Computed values

* CsRb2RhO4 [I-4m2]: HSE a 6.600 Å, unit cell dimension c 7.771 Å, density 4.618 g/cc, nearest-neighbor distance averaged over all atoms 2.271 Å, shortest O–neighbor distance in the first coordination shell 1.837 Å, longest O bond length in the first coordination shell 1.837 Å
* alpha-MoO3 [Pnma]: r²SCAN+rVV10 a 13.68 Å, cell parameter along the b axis 3.687 Å, unit cell dimension c 3.903 Å, density 4.856 g/cc, nearest-neighbor distance averaged over all atoms 1.760 Å, shortest O–neighbor distance in the first coordination shell 1.674 Å; vs experiment: a = 13.853, b = 3.696, c = 3.961 Å (293 K, diffraction, on the paper's own axes), density 4.7 g/cm³ (rhombic)